Pb₂In₂O₅ (Ima2, #46) by r²SCAN → calculated direct band gap 1.676 eV
β-CuCl by CHGNet 0.3.0 (machine-learned potential) → incompressibility 58 GPa; vs expt.: CuCl (F-43m): bulk modulus 38.1 GPa (powder, high-pressure neutron diffraction)
Sr₂RuNbO₆ (I4/m, #87), under biaxial strain of +0.75% in the (001) plane by HSE → total magnetic moment per atom 0.10 Bohr magnetons per atom
2H-SiC (P63mc), -0.5% biaxial strain in the (0001) plane by Tersoff (force field) → E_strained − E_unstrained 0.970 meV atom⁻¹, mean in-plane stress σ∥ (positive = tensile) -3.111 GPa
NbWTe₄ (P6̄m2, #187), uniaxially strained by -2% along [11̄00] by rev-vdW-DF2 → calculated band gap Eg 0.00 eV
CuCo₂BiO₄ (C2/m, #12) by MACE-MPA-0 (machine-learned potential) → incompressibility 99 GPa
Ga₂SeS, 2D sheet by PBE0@PBE → calculated direct band gap 3.680 eV
Sr₃Ti₂HfO₉ (P4/mmm, #123), under biaxial strain of +2.25% in the (001) plane by PET-OMat-S (machine-learned potential) → E_strained − E_unstrained 13.66 meV atom⁻¹, mean in-plane stress σ∥ (positive = tensile) 7.140 GPa